DFT results

At the PET-OMat-S (machine-learned potential) level, hcp Cd (at 2 GPa) shows a volume of 22 Å³ per atom. Experiment gives Cd (P63/mmc) at ambient pressure a volume of 21.59 Å³/atom (diffraction).
At the r²SCAN level, monoclinic Au2CoCuSn4 (P2/m) (+0.75% uniaxial strain along [001]) shows a volume of 20 Å³ per atom.